Relaxed structures from a DFT study of Si on O's site in ZrO2 (P42/nmc)

They can include metastable forms and reference structures, such as a clean host or a free molecule. Learned potentials proposed many of the starting structures, and made any amorphous part.

A periodic cell (O95SiZr48, charge +3, atomic moments summing to 0.7 μB), relaxed in r2SCAN:
144
Lattice="0 -7.2017 10.4544 7.2017 -10.8025 0 7.2017 10.8025 0" pbc="T T T"
O 8.119 -6.083 0.191
O 4.489 0.892 0.211
O 8.116 0.899 0.227
O 4.73 -6.375 0.325
O 11.777 -2.712 0.285
O 4.362 -2.612 0.263
O 8.222 -2.622 0.276
O 4.447 4.444 0.256
O 8.199 4.44 0.263
O 8.226 7.967 0.272
O 12.214 0.946 0.436
Si 6.647 -9.467 0.837
Zr 8.381 -7.743 1.335
Zr 11.672 -4.544 1.305
Zr 4.494 -4.449 1.267
Zr 8.071 -4.359 1.347
Zr 0.896 -1.013 1.323
Zr 4.486 -0.868 1.345
Zr 4.531 2.675 1.303
Zr 8.019 2.676 1.315
Zr 8.091 6.221 1.347
Zr 11.626 -0.992 1.371
Zr 8.054 -0.857 1.35
Zr 11.478 2.775 1.454
O 6.341 -8.411 2.127
O 13.451 -0.859 2.328
O 10.016 -8.116 2.446
O 2.718 -4.595 2.36
O 6.286 -4.557 2.385
O 9.866 -4.517 2.363
O 2.724 -0.98 2.366
O 6.276 -0.944 2.364
O 9.856 -0.92 2.387
O 6.276 2.686 2.357
O 9.752 2.721 2.443
O 6.287 6.335 2.355
O 4.514 -6.487 2.923
O 8.068 -6.368 2.908
O 4.5 -2.77 2.865
O 0.879 -2.682 2.862
O 8.066 -2.711 2.896
O 11.666 -2.676 2.886
O 4.497 0.845 2.859
O 8.057 0.863 2.864
O 11.615 0.946 2.929
O 8.047 4.526 2.895
O 4.501 4.551 2.876
O 8.13 -10.07 2.97
Zr 2.695 -2.687 3.922
Zr 6.265 -2.666 3.942
Zr 13.487 -2.737 3.923
Zr 2.693 0.869 3.937
Zr 6.27 0.907 3.949
Zr 6.271 4.513 3.943
Zr 6.295 -9.969 3.969
Zr 2.655 -6.288 3.96
Zr 9.928 -6.292 3.97
Zr 6.286 -6.214 4.002
Zr 9.874 -2.695 3.962
Zr 9.852 0.885 3.961
O 6.292 -8.103 4.878
O 6.246 2.703 4.927
O 6.272 -11.759 4.989
O 9.853 -8.118 4.997
O 2.697 -4.496 4.977
O 6.291 -4.461 5.011
O 9.86 -4.499 4.989
O 13.464 -4.502 4.974
O 2.679 -0.919 4.993
O 6.278 -0.889 4.985
O 9.881 -0.896 5.002
O 9.912 2.69 5.016
O 4.526 -9.936 5.517
O 8.035 -9.933 5.532
O 4.516 -6.282 5.491
O 8.058 -6.288 5.495
O 11.636 -6.304 5.487
O 0.888 -2.725 5.475
O 4.487 -2.689 5.475
O 8.09 -2.684 5.502
O 11.648 -2.714 5.513
O 4.469 0.885 5.48
O 8.082 0.903 5.483
O 8.112 4.489 5.496
Zr 8.094 -11.739 6.544
Zr 4.511 -8.121 6.495
Zr 8.08 -8.12 6.499
Zr 11.636 -8.127 6.501
Zr 0.912 -4.495 6.542
Zr 4.505 -4.476 6.527
Zr 8.083 -4.475 6.534
Zr 11.683 -4.491 6.543
Zr 4.494 -0.903 6.542
Zr 8.175 2.681 6.536
Zr 8.113 -0.891 6.552
Zr 11.7 -0.913 6.571
O 13.489 -4.616 7.534
O 6.293 2.709 7.461
O 6.304 -11.779 7.622
O 9.89 -11.746 7.596
O 2.762 -8.141 7.616
O 6.295 -8.144 7.558
O 9.845 -8.135 7.596
O 2.725 -4.521 7.592
O 6.295 -4.485 7.599
O 9.872 -4.521 7.613
O 6.302 -0.935 7.588
O 9.897 -0.943 7.614
O 8.099 -13.57 8.085
O 4.5 -9.958 8.116
O 8.104 -9.943 8.137
O 0.98 -6.366 8.105
O 11.613 -6.364 8.092
O 4.55 -6.315 8.057
O 8.055 -6.316 8.067
O 11.727 -2.775 8.143
O 4.5 -2.705 8.094
O 8.109 -2.725 8.12
O 4.506 0.897 8.091
O 8.109 0.893 8.089
Zr 13.492 -6.478 8.833
Zr 6.292 -9.87 9.102
Zr 2.807 -6.282 9.063
Zr 9.8 -6.3 9.069
Zr 6.293 -2.732 9.119
Zr 9.904 -2.737 9.141
Zr 2.7 -2.638 9.12
Zr 6.303 0.791 9.149
Zr 6.322 -13.456 9.187
Zr 2.677 -9.902 9.186
Zr 9.922 -9.854 9.159
Zr 6.297 -6.314 9.152
O 6.752 -15.439 10.085
O 6.501 2.568 10.057
O 10.018 -11.658 10.173
O 6.25 -11.601 10.222
O 6.315 -8.106 10.203
O 10.11 -7.995 10.212
O 2.436 -7.95 10.219
O 2.588 -4.541 10.234
O 6.309 -4.516 10.211
O 6.316 -0.984 10.223
O 10.068 -0.978 10.178
O 10.072 -4.59 10.263

A periodic cell (O39SiZr20, charge +3, net moment 1 μB), relaxed in HSE06 with forces of up to 0.26 eV/Å left:
60
Lattice="3.6008 7.2017 -5.2272 3.6008 7.2017 5.2272 7.2017 -3.6008 -5.2272" pbc="T T T"
O 9.792 2.556 -8.066
O 8.019 4.529 -7.561
Zr 9.891 4.507 -6.536
Zr 6.243 4.607 -6.459
O 10.095 6.337 -5.685
O 13.845 9.996 -5.689
O 9.915 2.731 -5.522
O 6.298 2.723 -5.445
O 6.19 6.462 -5.388
O 8.105 0.992 -5.013
O 4.518 4.489 -5.007
O 8.048 4.602 -4.999
O 8.222 8.167 -4.97
O 11.808 8.175 -4.97
Si 6.541 -2.337 -4.387
Zr 4.488 2.732 -3.977
Zr 7.968 2.797 -3.993
Zr 11.753 6.268 -3.967
Zr 4.435 6.391 -3.894
Zr 7.983 6.388 -3.895
Zr 8.159 9.925 -3.881
Zr 8.402 -0.646 -3.844
Zr 11.597 9.827 -3.776
O 6.334 -1.165 -3.189
O 9.859 6.131 -3.081
O 9.834 2.712 -3.005
O 6.23 2.648 -2.804
O 2.764 2.66 -2.833
O 6.273 6.309 -2.772
O 9.859 9.822 -2.751
O 6.446 9.871 -2.754
O 7.954 4.447 -2.43
O 4.446 4.523 -2.428
O 11.623 7.985 -2.381
O 8.114 11.739 -2.412
O 4.577 0.707 -2.321
O 8.118 0.847 -2.347
O 4.529 8.034 -2.271
O 8.132 7.97 -2.314
Zr 9.848 4.418 -1.776
Zr 2.771 0.944 -1.378
Zr 6.151 4.518 -1.41
Zr 2.636 4.528 -1.337
Zr 6.296 8.042 -1.264
Zr 9.888 8.1 -1.256
Zr 6.382 1.032 -1.207
Zr 6.375 11.714 -1.242
O 10.239 6.072 -0.429
O 2.577 2.635 -0.179
O 6.333 9.881 -0.208
O 6.439 2.841 -0.149
O 6.379 6.17 -0.139
O 4.41 4.443 0.181
O 4.602 8.042 0.286
O 8.186 8.039 0.276
O 8.539 4.514 0.4
Zr 4.449 6.234 1.248
Zr 7.873 6.369 1.429
O 6.201 6.327 2.468
O 4.556 8.14 2.853

A periodic cell (O39SiZr20, charge +2), relaxed in HSE06 with forces of up to 0.16 eV/Å left:
60
Lattice="3.6008 7.2017 -5.2272 3.6008 7.2017 5.2272 7.2017 -3.6008 -5.2272" pbc="T T T"
O 9.879 2.179 -8.094
O 8.05 4.514 -7.606
Zr 9.902 4.546 -6.587
Zr 6.266 4.599 -6.461
O 10.095 6.336 -5.735
O 9.918 2.752 -5.553
O 13.586 9.982 -5.594
O 6.299 2.742 -5.448
O 6.188 6.468 -5.386
O 8.143 0.982 -4.97
O 8.039 4.622 -5.046
O 8.257 8.171 -4.952
O 4.507 4.541 -4.939
O 11.754 8.173 -4.938
Si 6.433 -2.301 -4.362
Zr 8.012 2.822 -4.034
Zr 11.738 6.322 -3.97
Zr 4.517 2.777 -3.913
Zr 7.928 6.392 -3.898
Zr 4.348 6.491 -3.914
Zr 11.838 10.003 -3.884
Zr 8.404 -0.708 -3.83
Zr 8.273 9.907 -3.835
O 6.307 -1.064 -3.226
O 9.831 6.061 -3.154
O 9.823 2.725 -2.981
O 2.742 2.584 -2.862
O 6.327 2.55 -2.844
O 6.204 6.34 -2.768
O 6.49 9.822 -2.768
O 9.984 9.839 -2.777
O 7.925 4.483 -2.489
O 4.567 0.729 -2.305
O 8.171 0.753 -2.309
O 4.52 4.257 -2.286
O 11.619 7.8 -2.304
O 8.17 7.953 -2.312
O 4.53 8.118 -2.337
O 8.116 11.724 -2.339
Zr 9.82 4.476 -1.768
Zr 2.748 0.934 -1.385
Zr 6.202 4.532 -1.35
Zr 2.646 4.448 -1.291
Zr 6.314 8.08 -1.262
Zr 9.94 8.123 -1.258
Zr 6.408 1.047 -1.202
Zr 6.365 11.691 -1.22
O 10.19 6.149 -0.454
O 2.539 2.572 -0.179
O 6.466 2.862 -0.164
O 6.324 9.911 -0.208
O 6.321 6.226 -0.143
O 4.397 4.442 0.279
O 8.427 4.688 0.251
O 4.602 8.069 0.261
O 8.13 8.101 0.267
Zr 4.425 6.281 1.246
Zr 7.851 6.465 1.404
O 6.197 6.313 2.462
O 4.524 8.066 2.873

A periodic cell (O39SiZr20, charge +1, net moment 1 μB), relaxed in HSE06 with forces of up to 0.18 eV/Å left:
60
Lattice="3.6008 7.2017 -5.2272 3.6008 7.2017 5.2272 7.2017 -3.6008 -5.2272" pbc="T T T"
O 9.92 2.237 -8.063
O 8.066 4.481 -7.603
Zr 9.913 4.542 -6.617
Zr 6.281 4.592 -6.462
O 10.036 6.321 -5.749
O 13.462 9.865 -5.568
O 6.296 2.748 -5.452
O 9.929 2.773 -5.532
O 6.198 6.461 -5.4
O 8.16 1.021 -4.963
O 8.031 4.624 -5.035
O 4.52 4.547 -4.922
O 11.68 8.14 -4.907
O 8.247 8.173 -4.937
Si 6.472 -2.262 -4.47
Zr 8.027 2.845 -4.017
Zr 11.716 6.323 -3.954
Zr 4.349 6.539 -3.981
Zr 4.517 2.777 -3.909
Zr 7.951 6.387 -3.879
Zr 11.882 10.008 -3.913
Zr 8.408 -0.687 -3.848
Zr 8.286 9.924 -3.838
O 6.287 -1.083 -3.249
O 9.84 6.093 -3.142
O 9.823 2.647 -2.959
O 6.338 2.526 -2.859
O 2.729 2.559 -2.884
O 6.192 6.333 -2.785
O 6.497 9.809 -2.792
O 9.995 9.825 -2.798
O 7.925 4.479 -2.471
O 4.558 0.732 -2.293
O 8.143 0.702 -2.272
O 11.66 7.826 -2.287
O 8.163 7.95 -2.298
O 4.531 8.124 -2.346
O 8.131 11.692 -2.319
O 4.519 4.198 -2.248
Zr 9.847 4.438 -1.706
Zr 2.739 0.944 -1.374
Zr 2.661 4.483 -1.278
Zr 6.217 4.554 -1.345
Zr 6.308 8.09 -1.278
Zr 9.952 8.139 -1.269
Zr 6.396 1.043 -1.196
Zr 6.36 11.664 -1.248
O 10.2 6.226 -0.458
O 2.561 2.606 -0.202
O 6.458 2.867 -0.176
O 6.304 6.257 -0.153
O 6.326 9.905 -0.219
O 4.406 4.468 0.303
O 8.382 4.715 0.256
O 4.582 8.086 0.258
O 8.128 8.106 0.273
Zr 4.423 6.31 1.261
Zr 7.86 6.463 1.4
O 6.21 6.283 2.456
O 4.532 8.022 2.868

A periodic cell (O39SiZr20, charge +3, net moment 1 μB), relaxed in DD-RSH-CAM:
60
Lattice="3.6008 7.2017 -5.2272 3.6008 7.2017 5.2272 7.2017 -3.6008 -5.2272" pbc="T T T"
O 9.787 2.551 -8.082
O 8.019 4.538 -7.538
Zr 9.892 4.511 -6.539
Zr 6.246 4.621 -6.456
O 10.096 6.332 -5.693
O 13.816 9.976 -5.699
O 6.298 2.733 -5.455
O 9.92 2.732 -5.542
O 6.192 6.465 -5.399
O 8.099 0.995 -5.003
O 4.514 4.491 -4.999
O 8.04 4.603 -4.982
O 8.229 8.171 -4.952
O 11.796 8.163 -4.959
Si 6.527 -2.301 -4.403
Zr 4.487 2.741 -3.976
Zr 7.96 2.803 -3.993
Zr 11.752 6.259 -3.966
Zr 4.426 6.406 -3.903
Zr 7.983 6.392 -3.889
Zr 8.167 9.932 -3.885
Zr 8.413 -0.634 -3.847
Zr 11.6 9.82 -3.785
O 6.344 -1.164 -3.193
O 9.858 6.105 -3.096
O 9.837 2.734 -3.032
O 6.228 2.645 -2.812
O 2.762 2.653 -2.85
O 6.274 6.303 -2.779
O 9.86 9.816 -2.763
O 6.451 9.858 -2.771
O 7.95 4.438 -2.418
O 4.442 4.518 -2.416
O 11.618 7.986 -2.373
O 8.113 11.738 -2.405
O 4.578 0.695 -2.298
O 8.129 0.844 -2.339
O 8.139 7.949 -2.294
O 4.526 8.006 -2.258
Zr 9.847 4.405 -1.787
Zr 2.77 0.951 -1.377
Zr 6.148 4.518 -1.413
Zr 2.634 4.538 -1.345
Zr 6.294 8.031 -1.265
Zr 6.388 1.026 -1.203
Zr 9.887 8.118 -1.25
Zr 6.383 11.699 -1.238
O 10.216 6.074 -0.428
O 2.581 2.647 -0.196
O 6.441 2.84 -0.16
O 6.336 9.877 -0.219
O 6.388 6.172 -0.148
O 4.423 4.449 0.19
O 4.613 8.041 0.291
O 8.197 8.049 0.3
O 8.544 4.513 0.432
Zr 4.451 6.236 1.244
Zr 7.873 6.378 1.438
O 6.196 6.333 2.458
O 4.558 8.141 2.868

A periodic cell (O39SiZr20, charge +2), relaxed in DD-RSH-CAM with forces of up to 0.18 eV/Å left:
60
Lattice="3.6008 7.2017 -5.2272 3.6008 7.2017 5.2272 7.2017 -3.6008 -5.2272" pbc="T T T"
O 9.884 2.141 -8.135
O 8.056 4.502 -7.589
Zr 9.907 4.555 -6.588
Zr 6.279 4.607 -6.46
O 10.094 6.339 -5.742
O 9.925 2.749 -5.585
O 13.576 9.981 -5.61
O 6.302 2.747 -5.459
O 6.199 6.469 -5.393
O 8.141 0.99 -4.965
O 8.028 4.624 -5.026
O 4.513 4.542 -4.929
O 8.268 8.174 -4.926
O 11.739 8.168 -4.928
Si 6.424 -2.274 -4.385
Zr 7.998 2.826 -4.031
Zr 11.732 6.322 -3.967
Zr 4.509 2.785 -3.911
Zr 7.93 6.393 -3.887
Zr 4.34 6.505 -3.927
Zr 11.846 10 -3.888
Zr 8.421 -0.69 -3.829
Zr 8.284 9.92 -3.838
O 6.31 -1.066 -3.236
O 9.83 6.035 -3.159
O 9.826 2.751 -3.012
O 6.323 2.533 -2.86
O 2.738 2.569 -2.877
O 6.198 6.334 -2.778
O 6.498 9.813 -2.784
O 9.988 9.818 -2.793
O 7.926 4.469 -2.466
O 4.557 0.717 -2.28
O 8.181 0.753 -2.297
O 4.518 4.22 -2.258
O 11.618 7.782 -2.286
O 8.167 7.931 -2.288
O 4.525 8.11 -2.337
O 8.118 11.719 -2.322
Zr 9.823 4.467 -1.775
Zr 2.732 0.943 -1.38
Zr 2.644 4.457 -1.301
Zr 6.201 4.544 -1.344
Zr 6.304 8.082 -1.271
Zr 9.938 8.129 -1.257
Zr 6.41 1.046 -1.202
Zr 6.372 11.693 -1.212
O 10.168 6.14 -0.448
O 2.548 2.594 -0.193
O 6.473 2.865 -0.178
O 6.326 6.243 -0.153
O 6.319 9.915 -0.219
O 4.413 4.457 0.292
O 8.422 4.694 0.286
O 4.601 8.073 0.263
O 8.124 8.11 0.285
Zr 4.432 6.293 1.245
Zr 7.849 6.482 1.411
O 6.199 6.311 2.453
O 4.52 8.062 2.877

A periodic cell (O39SiZr20, charge +1, net moment 1 μB), relaxed in DD-RSH-CAM with forces of up to 0.12 eV/Å left:
60
Lattice="3.6008 7.2017 -5.2272 3.6008 7.2017 5.2272 7.2017 -3.6008 -5.2272" pbc="T T T"
O 9.918 2.218 -8.092
O 8.07 4.463 -7.58
Zr 9.919 4.551 -6.619
Zr 6.288 4.6 -6.458
O 10.031 6.322 -5.753
O 9.933 2.777 -5.551
O 13.453 9.855 -5.577
O 6.305 2.75 -5.465
O 6.201 6.468 -5.411
O 8.16 1.021 -4.959
O 8.021 4.625 -5.016
O 4.521 4.549 -4.916
O 11.668 8.138 -4.898
O 8.256 8.178 -4.919
Si 6.46 -2.242 -4.484
Zr 8.019 2.842 -4.015
Zr 11.716 6.324 -3.955
Zr 4.344 6.546 -3.986
Zr 4.516 2.788 -3.908
Zr 7.954 6.391 -3.875
Zr 11.883 10.004 -3.915
Zr 8.417 -0.679 -3.847
Zr 8.291 9.932 -3.84
O 6.289 -1.091 -3.253
O 9.841 6.085 -3.145
O 9.828 2.658 -2.975
O 6.334 2.514 -2.872
O 2.73 2.552 -2.901
O 6.196 6.328 -2.795
O 6.5 9.801 -2.806
O 9.994 9.812 -2.812
O 7.922 4.467 -2.456
O 4.556 0.722 -2.272
O 8.149 0.702 -2.264
O 11.657 7.812 -2.276
O 8.165 7.938 -2.279
O 4.534 8.105 -2.334
O 8.134 11.684 -2.307
O 4.522 4.188 -2.231
Zr 9.846 4.432 -1.715
Zr 2.732 0.952 -1.377
Zr 2.659 4.491 -1.28
Zr 6.215 4.561 -1.342
Zr 6.31 8.09 -1.279
Zr 9.954 8.143 -1.272
Zr 6.365 11.66 -1.252
Zr 6.399 1.042 -1.193
O 10.167 6.229 -0.454
O 2.563 2.612 -0.218
O 6.456 2.873 -0.187
O 6.313 6.264 -0.164
O 6.321 9.91 -0.231
O 4.417 4.478 0.312
O 8.388 4.714 0.287
O 4.585 8.09 0.262
O 8.126 8.119 0.292
Zr 4.425 6.318 1.258
Zr 7.864 6.479 1.404
O 6.211 6.281 2.444
O 4.532 8.021 2.869
